1. Ca5V3O12(O2) [P63/m, no. 176]: HSE calculated bandgap 2.33 eV
2. Ba2LaCu5S6 [C2/m, no. 12]: GW (G0W0 from r2SCAN) calculated bandgap 1.99 eV
3. Cs2U2O7 [C2/m]: GW (G0W0 from r2SCAN) calculated bandgap 3.72 eV
4. elpasolite Cs2AgBiCl6, geometry from r2SCAN plus rVV10 nonlocal correlation: evGW0 calculated bandgap 3.94 eV; vs experimental value: band gap 2.77 eV (elpasolite (double perovskite), powder, indirect)
5. NbCoSn [F-43m]: GW (G0W0 from r2SCAN) calculated bandgap 1.14 eV
6. Ag2MgO4 [I41/a, no. 88]: GW (G0W0 from r2SCAN) calculated bandgap 2.09 eV
7. Na3Cr2US6 [C2/m, no. 12]: HSE calculated bandgap 0.54 eV
8. Ra2DyCu2CoO7 [Pmmm]: HSE (remark: 4f levels left out) calculated bandgap 1.69 eV
9. ZnO [P63mc]: GW (G0W0 from r2SCAN) calculated bandgap 3.04 eV; vs experimental value: ZnO (wurtzite, P63mc): band gap 3.37 eV
10. Rb3AgCu2Br8 [P-3m1]: HSE calculated bandgap 0.60 eV
11. La4Cu4O4Se3S [P4mm, no. 99]: GW (G0W0 from r2SCAN) calculated bandgap 2.88 eV
12. HfxCr1−xO2 (x = 0.75) [P21/c, no. 14], random substitutional alloy: HSE calculated bandgap 2.49 eV
13. Ag2CdGeS4 [Pmn21]: GW (G0W0 from r2SCAN) calculated bandgap 2.03 eV; vs experimental value: Ag2CdGeS4 (Pna21): band gap 2.32 eV (UV/vis/NIR diffuse reflectance)
14. SrCu2O2 [I41/amd, no. 141], using the r²SCAN-relaxed structure: G0W0 from r2SCAN calculated bandgap 3.25 eV; vs experimental value: optical gap 3.3 eV (tetragonal, direct, approximate)
15. pyrite-type RuSe2, using the r²SCAN-relaxed structure: G0W0 from r2SCAN calculated bandgap 0.75 eV; vs experimental value: optical gap 1.0 eV (298 K)
16. PtGeSe [Pca21]: GW (G0W0 from r2SCAN) calculated bandgap 0.80 eV